formula; space group; theory; average volume per atom [Å³ per atom]; experimental value
rhombohedral TiRuO3; R-3; PBEsol; 10.2; -
trigonal LiMn2Si2Te6; P312; r2SCAN; 27.2; -
rhombohedral SeO3; R-3c; r2SCAN+rVV10; 9.4; SeO3 (P-421c): volume 15.32 Å³/atom (diffraction)
cubic Si33C31; P-43m; r2SCAN; 10.6; -
CsTi6Mo3C6O6; P-62m; r2SCAN; 13.1; -
tetragonal NaGaSe2; I4/mcm; r2SCAN; 23.1; -
tetragonal Hf2HS; P4/nmm; r2SCAN+rVV10; 15.0; -
orthorhombic Mn2CoGa; Imm2; r2SCAN; 13.1; -